Computed values

At the r2SCAN level, TaWMoN3 [No. 146] shows a formation energy of -0.64 eV per atom.

According to HSE06, ordered Al0.5Ga0.5PO4 [No. 5] has a formation energy of -2.52 eV per atom.

At the SCAN+rVV10 level, CsLiZrF6 [P312] shows a formation energy of -3.70 eV per atom.

At the PBEsol level, ordered ZnGe0.5Si0.5P2 [No. 82] shows a formation energy of -0.27 eV per atom.

According to r2SCAN+D3(BJ)-ATM, Rb4HCl3 [No. 65] (remark: doubtful: it includes the strain energy of another functional's geometry) has a formation energy of -1.77 eV per atom.

In experiments on Ag3AuSe2 (I4132), the formation enthalpy is -77 kJ/mol (at 298 K, by galvanic cell measurements). According to PET-OMAD-S+D3(BJ) (machine-learned potential), Ag3AuSe2 [No. 155] has a formation energy of 0.17 eV per atom.

According to MS2, La2PtRhP2 [No. 187] has a formation energy of -1.28 eV per atom.

At the AM05 level, Zr2AgZn [No. 123] shows a formation energy of -0.18 eV per atom.